DFT results

Within PBEsol, Cd3SeTe2 (space group I4/mmm) is found to have a near-Fermi-level density of states (DOS, window half-width ≈ 0.2 eV) of 0.347 states/eV per atom.

PtCd4 (space group P4/nbm) was studied in PW91 (remark: doubtful), where its near-Fermi-level density of states (DOS, window half-width ≈ 0.2 eV) equals 0.275 states/eV per atom.

Within rev-vdW-DF2, copper gallium oxide (space group Cmc21) (+1.5% biaxial strain parallel to (001)) is found to have a near-Fermi-level density of states (DOS, window half-width ≈ 0.2 eV) of 0.362 states/eV per atom, a strain energy per atom of 1.979 meV per atom and a mean biaxial stress (tension positive) of 2.007 GPa.

Within r²SCAN, ZrV3N4 (space group Pm-3m) (using the Hf3ZrN4 cell parameters) is found to have a near-Fermi-level density of states (DOS, window half-width ≈ 0.2 eV) of 1.047 states/eV per atom, a DOS spin polarization near E_F of 88.29 % and a maximum atom-resolved spin moment of 1.767 μ_B.

Sn3Ge4Si3 (space group Cm) was studied in r²SCAN, where its near-Fermi-level density of states (DOS, window half-width ≈ 0.2 eV) equals 0.035 states/eV per atom.

Within r²SCAN, RuNi3CuAl5 (space group P4mm) (under +2.4% shear between [100] and [001]) is found to have a near-Fermi-level density of states (DOS, window half-width ≈ 0.2 eV) of 0.304 states/eV per atom, a strain energy per atom of 2.513 meV per atom and a shear stress component of 2.792 GPa.

AgCuS2 (space group P21/c) (+2.4% biaxial strain in the (001) plane) was studied in PBE+D3, where its near-Fermi-level density of states (DOS, window half-width ≈ 0.2 eV) equals 0.398 states/eV per atom.

Ru2ClBr5 (space group Amm2) (-1.5% uniaxial strain along [100], other dimensions held) was studied in PBE, where its near-Fermi-level density of states (DOS, window half-width ≈ 0.2 eV) equals 0.703 states/eV per atom.

L12 yttrium trialuminide was studied in AM05, where its near-Fermi-level density of states (DOS, window half-width ≈ 0.2 eV) equals 0.311 states/eV per atom and its average band velocity magnitude at E_F equals 7.880 10⁵ m/s.

Within revTPSS, ZrNbC2 (space group P4/mmm) is found to have a near-Fermi-level density of states (DOS, window half-width ≈ 0.2 eV) of 0.310 states/eV per atom and an average band velocity magnitude at E_F of 6.748 10⁵ m/s.

Within MS2, HfPd5 (space group F-43m) is found to have a near-Fermi-level density of states (DOS, window half-width ≈ 0.2 eV) of 0.642 states/eV per atom.

Experimentally, KCrF3 (C2/m) has an ordered moment of 3.34 μB (for Cr, at 10 K, by neutron diffraction, on a polycrystal). KCrF3 (space group Pm-3m) was studied in WC, where its near-Fermi-level density of states (DOS, window half-width ≈ 0.2 eV) equals 0.183 states/eV per atom, its DOS spin polarization near E_F equals 100 % and its maximum atom-resolved spin moment equals 3.176 μ_B.

NiAgCu2In2 (space group P-6m2) was studied in MS2, where its near-Fermi-level density of states (DOS, window half-width ≈ 0.2 eV) equals 0.327 states/eV per atom.

Within optB88-vdW, Sc2CoRuO6 (space group C2/m) is found to have a near-Fermi-level density of states (DOS, window half-width ≈ 0.2 eV) of 0.425 states/eV per atom, a DOS spin polarization near E_F of -90.38 % and a maximum atom-resolved spin moment of 1.351 μ_B.

CdSnSe2 (space group P-4m2) (using the CdZnSe2 cell parameters) was studied in PBEsol, where its near-Fermi-level density of states (DOS, window half-width ≈ 0.2 eV) equals 0.273 states/eV per atom and its average band velocity magnitude at E_F equals 3.749 10⁵ m/s.

Within PBE+D3(BJ), NaTl-type lithium aluminide (+3% strain applied along the [001] axis) is found to have a near-Fermi-level density of states (DOS, window half-width ≈ 0.2 eV) of 0.166 states/eV per atom, an average band velocity magnitude at E_F of 5.784 10⁵ m/s, a strain energy per atom of 1.788 meV per atom and a tension-positive uniaxial stress of 1.391 GPa.